First-principles data

- RuPd5 [C2/m], [100] axis strained uniaxially by +0.8%: MACE-MPA-0 (machine-learned potential) volume per atom 15.1 A^3/atom
- MnFe2Sn3 [Cmmm]: PET-OMat-S (machine-learned potential) volume per atom 18.4 A^3/atom
- NbCo2Ge [Fm-3m]: MACE-MPA-0 (machine-learned potential) formation energy from the elements -0.21 eV/atom
- Al4NP2As [P3m1]: MACE-MPA-0 (machine-learned potential) G_VRH 36.33 GPa, isotropic Young's modulus in the Voigt–Reuss–Hill (VRH) scheme 96.52 GPa, elastic stiffness constant C11 129.8 GPa, elastic stiffness constant C12 68.62 GPa, elastic stiffness constant C13 66.13 GPa, elastic stiffness constant C33 194.7 GPa
- CaReF6 [R-3], [0001] axis strained uniaxially by -0.8%: PBEsol+SOC largest local magnetic moment (spin contribution) 2.360 μ_B, max. abs. orbital moment on a single atom 0.156 μ_B
- Al6Si5 [R-3c], [0001] axis strained uniaxially by +1%: HSE06 electron effective mass m* 0.23 m_0
- RuInO4 [P21/c], +3% biaxial strain in the (001) plane, other dimensions held: r2SCAN spin polarisation in the vicinity of the Fermi level 55.72 %, largest local magnetic moment (spin contribution) 2.011 μ_B, strain energy per atom 23.33 meV per atom, ⟨σ∥⟩ (tension positive) 10.41 GPa
- Mn2Co4AlSn [R-3m]: PBEsol+DMFT calculated Eg 0.00 eV
- thortveitite-type Mg2As2O7 [C2/m], [010] axis strained uniaxially by +1%: PET-OMat-S (machine-learned potential) volume per atom 12.4 A^3/atom [experiment: unstrained Mg2As2O7 (C2/m): volume = 11.77 Å³/atom (diffraction)]
- MgY2Te4 [R-3m]: r2SCAN+D3(BJ) hole effective mass mh* harmonically averaged over directions 0.621 m_0, G_VRH 18.50 GPa, isotropic Young's modulus in the Voigt–Reuss–Hill (VRH) scheme 46.08 GPa, elastic stiffness constant C11 72.33 GPa, elastic stiffness constant C12 19.39 GPa
- ordered Cd0.5Zn0.5GeO2 [Cmmm]: r2SCAN formation energy from the elements -0.93 eV/atom
- Ta2WGe2 [P4/mbm]: PET-OMat-S (machine-learned potential) bulk elastic modulus 192 GPa